DFT results

BaMn2N2 (space group #71) | DFT (r2SCAN) | mean atomic volume: 16.2 A^3/atom
C2CrLa (space group #194) | DFT (r2SCAN) | mean atomic volume: 13.4 A^3/atom
Au3Bi2K3 (space group #166) | r2SCAN+rVV10 | mean atomic volume: 30.1 A^3/atom
HfTa2W4 (space group P63/mmc) | DFT (r2SCAN) | mean atomic volume: 17.9 A^3/atom
NiAs-type CrTe (space group #194) | r2SCAN+rVV10 | mean atomic volume: 23.4 A^3/atom; vs experiment: volume 21.31 Å³/atom (diffraction)
Fe2HfSi (space group Fm-3m) | DFT (r2SCAN) | mean atomic volume: 12.5 A^3/atom
Ru3Tc (space group #59) | DFT (r2SCAN) | mean atomic volume: 13.6 A^3/atom
La4PZn5 (space group #10) | DFT (r2SCAN) | mean atomic volume: 24.6 A^3/atom
FeSc (space group #166) | DFT (r2SCAN) | mean atomic volume: 17.0 A^3/atom
SiPN3 (space group P21) | r2SCAN+rVV10 | mean atomic volume: 11.1 A^3/atom
AlNaTe2 (space group #23) | DFT (r2SCAN) | mean atomic volume: 38.6 A^3/atom
Fe4CoBe20Al5 (space group I-4) | DFT (PBEsol) | mean atomic volume: 8.8 A^3/atom
AlPdScTe5 (space group #156) | r2SCAN+rVV10 | mean atomic volume: 29.1 A^3/atom
BaO6U2 (space group #60) | r2SCAN+U | mean atomic volume: 16.8 A^3/atom
GeO6Zr2 (space group #15) | DFT (r2SCAN) | mean atomic volume: 10.9 A^3/atom
Al2FeNiS5 (space group #12) | r2SCAN+rVV10 | mean atomic volume: 16.8 A^3/atom